- Li3ZnSc8Ni4 (space group I4/mmm): r²SCAN lattice constant a 6.405 Å, lattice constant c 14.04 Å, density 3.924 g/cm³, mean distance to the nearest neighbour 2.793 Å
- manganese aluminum (space group P4/mmm), -0.75% uniaxial strain along [001]: PBEsol lattice constant a 2.733 Å, lattice constant c 3.411 Å, density 5.337 g/cm³, mean distance to the nearest neighbour 2.578 Å, shortest distance from Mn to its first shell of neighbours 2.578 Å, longest distance from Mn to its first shell of neighbours 2.733 Å; vs expt.: unstrained MnAl (τ (L1_0), P4/mmm): density = 5.2 g/cm³; unstrained MnAl (τ, tetragonally distorted CsCl type, P4/mmm): a = 2.77, c = 3.54 Å
- Ca3YCr4O12 (space group Pm): PBE+U lattice constant a 5.325 Å, lattice constant b 7.549 Å, lattice constant c 5.491 Å, β of the conventional cell 90.80 °
- HfTa2S2Se4 (space group P3m1), +1.5% biaxial strain in the (0001) plane: r2SCAN+D3(BJ) lattice constant a 3.522 Å, lattice constant c 19.56 Å, density 7.271 g/cm³, mean distance to the nearest neighbour 2.593 Å, shortest distance from S to its first shell of neighbours 2.556 Å, longest distance from S to its first shell of neighbours 2.557 Å
- Ta4MoTe10 (space group R3m): r2SCAN+rVV10 lattice constant a 3.661 Å, lattice constant c 104.4 Å, density 8.616 g/cm³, mean distance to the nearest neighbour 2.779 Å
- CrPd2 (space group P21/m), +1.2% biaxial strain in the (001) plane: PBEsol lattice constant a 3.805 Å, lattice constant b 3.954 Å, lattice constant c 5.964 Å, density 10.34 g/cm³, mean distance to the nearest neighbour 2.641 Å, shortest distance from Pd to its first shell of neighbours 2.637 Å
- Ga2Al4P3Sb3 (space group P-4m2), -1.2% biaxial strain in the (001) plane: HSE06 lattice constant a 4.052 Å, lattice constant c 17.67 Å, density 4.038 g/cm³, mean distance to the nearest neighbour 2.459 Å, shortest distance from Ga to its first shell of neighbours 2.419 Å, longest distance from Ga to its first shell of neighbours 2.594 Å
- LuNi4Ga2Al (space group R-3m): r²SCAN lattice constant a 4.036 Å, lattice constant c 23.32 Å, density 8.722 g/cm³, mean distance to the nearest neighbour 2.425 Å, shortest distance from Ga to its first shell of neighbours 2.380 Å, longest distance from Ga to its first shell of neighbours 3.124 Å
- Ta4Re (space group I4/m), at 10 GPa: r²SCAN lattice constant a 7.257 Å, lattice constant c 3.158 Å, density 18.17 g/cm³, mean distance to the nearest neighbour 2.734 Å, shortest distance from Ta to its first shell of neighbours 2.734 Å, longest distance from Ta to its first shell of neighbours 3.311 Å
- C6H12N2O8 (space group P-1), at 6 GPa: HSE06+D3 lattice constant a 6.012 Å, lattice constant b 5.866 Å, lattice constant c 7.055 Å, density 2.027 g/cm³, mean distance to the nearest neighbour 1.098 Å, shortest distance from O to its first shell of neighbours 0.977 Å; vs expt.: C6H12N2O8 (P-1): a = 6.149, b = 6.198, c = 7.364 Å (single crystal, 120 K, single-crystal X-ray diffraction, on the paper's own axes)
- K2SnAs2 (space group Ibam), -1.6% uniaxial strain along [010]: HSE06 lattice constant a 7.388 Å, lattice constant b 13.26 Å, lattice constant c 6.948 Å, density 3.384 g/cm³, mean distance to the nearest neighbour 2.914 Å, shortest distance from K to its first shell of neighbours 3.342 Å
- Hf12Te3S (space group P1): r²SCAN lattice constant a 5.473 Å, lattice constant b 8.301 Å, lattice constant c 8.333 Å, density 12.49 g/cm³, mean distance to the nearest neighbour 2.786 Å, shortest distance from Hf to its first shell of neighbours 2.650 Å